DFT (PBE) predicts that YSc2In2N5 [Imm2] has a ρ of 6.234 g/cc, a nearest-neighbor distance averaged over all atoms of 2.290 Å, a lattice constant a of 3.311 Å, a lattice parameter b of 4.697 Å, a c of 16.39 Å and an average distance from Sc to its 6 nearest neighbors of 2.297 Å.
DFT (PBE) predicts that Ni3ZnPt2 [C2/m] has a ρ of 13.45 g/cc, a nearest-neighbor distance averaged over all atoms of 2.605 Å, a lattice constant a of 8.256 Å, a lattice parameter b of 3.778 Å, a c of 5.238 Å and a lattice parameter β (conventional cell) of 107.3 °.
DFT (PBE) predicts that HfSi2N4 [Cc] has a ρ of 6.321 g/cc, a nearest-neighbor distance averaged over all atoms of 1.769 Å, a lattice constant a of 6.270 Å, a lattice parameter b of 9.691 Å, a c of 5.725 Å and a lattice parameter β (conventional cell) of 118.6 °.
r2SCAN meta-GGA predicts that BaGa3Sn2 [P-3m1] has a ρ of 6.170 g/cc, a nearest-neighbor distance averaged over all atoms of 2.949 Å, a lattice constant a of 4.939 Å, a c of 7.438 Å, an average distance from Sn to its 4 nearest neighbors of 2.847 Å and an average distance from Ga to its 4 nearest neighbors of 2.928 Å.
r2SCAN meta-GGA gives WS2O [P4/mmm] a ρ of 5.267 g/cc, a nearest-neighbor distance averaged over all atoms of 2.118 Å, an average distance from O to its 2 nearest neighbors of 1.892 Å and an average distance from S to its 2 nearest neighbors of 2.345 Å.
DFT (PBEsol) predicts that 3C-silicon carbide has a ρ of 3.204 g/cc, a nearest-neighbor distance averaged over all atoms of 1.890 Å, an average distance from C to its 4 nearest neighbors of 1.890 Å and an average distance from Si to its 4 nearest neighbors of 1.890 Å. Experimentally, it has a density of 3.21 g/cm³ (β, cubic, theoretical).
DFT (PBE) gives PdAsBr [P212121] a ρ of 6.304 g/cc, a nearest-neighbor distance averaged over all atoms of 2.483 Å, a lattice constant a of 6.067 Å, a lattice parameter b of 6.368 Å, a c of 7.125 Å and an average distance from As to its 4 nearest neighbors of 2.524 Å.
PBE+D3(BJ) gives Ta2Se5 [C2/m] a ρ of 8.354 g/cc, a nearest-neighbor distance averaged over all atoms of 2.532 Å, a lattice parameter b of 3.482 Å, a c of 5.932 Å, a lattice parameter β (conventional cell) of 109.6 ° and an average distance from Se to its 2 nearest neighbors of 2.560 Å.
DFT (PBE) predicts that Cs2PdHgI3Cl3 [Fmm2] has a ρ of 4.477 g/cc, a nearest-neighbor distance averaged over all atoms of 2.779 Å, a lattice constant a of 11.21 Å, a lattice parameter b of 12.03 Å, a c of 11.67 Å and an avg. NN distance (Cl) of 2.356 Å.
rVV10 gives AlB5N6 [P-62m] a ρ of 2.320 g/cc, a nearest-neighbor distance averaged over all atoms of 1.493 Å, a lattice constant a of 4.545 Å, a c of 6.604 Å, an average distance from B to its 3 nearest neighbors of 1.477 Å and an average distance from Al to its 3 nearest neighbors of 1.733 Å.
DFT (PBE) gives Si3Ge [P-4m2] a ρ of 3.080 g/cc, a nearest-neighbor distance averaged over all atoms of 2.386 Å, an average distance from Ge to its 4 nearest neighbors of 2.414 Å and an average distance from Si to its 4 nearest neighbors of 2.389 Å.
DFT (PBEsol) predicts that W3Au [Fm-3m] has a ρ of 19.27 g/cc, a nearest-neighbor distance averaged over all atoms of 2.756 Å, a lattice constant a of 6.366 Å, an average distance from W to its 8 nearest neighbors of 2.756 Å and an average distance from Au to its 8 nearest neighbors of 2.756 Å.
DFT (PBEsol) gives PdAl2O4 (palladium aluminate) [Fd-3m] a ρ of 5.215 g/cc, a nearest-neighbor distance averaged over all atoms of 1.947 Å, a lattice constant a of 8.299 Å and an average distance from Pd to its 4 nearest neighbors of 2.081 Å.
DFT-LDA gives In4AsP3 [P-43m] a ρ of 5.134 g/cc, a nearest-neighbor distance averaged over all atoms of 2.538 Å, a lattice constant a of 5.876 Å, an average distance from As to its 4 nearest neighbors of 2.584 Å and an average distance from P to its 4 nearest neighbors of 2.531 Å.
DFT (PBE) predicts that Nb3O7F [Cmmm] has a ρ of 5.026 g/cc, a nearest-neighbor distance averaged over all atoms of 1.979 Å, a lattice constant a of 6.505 Å, a lattice parameter b of 10.78 Å, a c of 3.862 Å and an average distance from Nb to its 6 nearest neighbors of 2.018 Å. In experiments on it, the density is 4.37 g/cm³ (orthorhombic, calculated from X-ray cell) and a = 20.677, b = 3.832, c = 3.924 Å (powder X-ray diffraction, on the paper's own axes).
DFT (PBE) predicts that Au2Tl3Ga [Fmm2] has a ρ of 11.93 g/cc, a nearest-neighbor distance averaged over all atoms of 2.927 Å, a lattice constant a of 5.882 Å, a lattice parameter b of 9.234 Å, a c of 11.04 Å and an average distance from Tl to its 15 nearest neighbors of 3.538 Å.